* rocksalt BaS: DFT (PBE) formation energy -2.13 eV/atom; vs measured: formation enthalpy = -459 kJ/mol (298 K, thermochemical tables)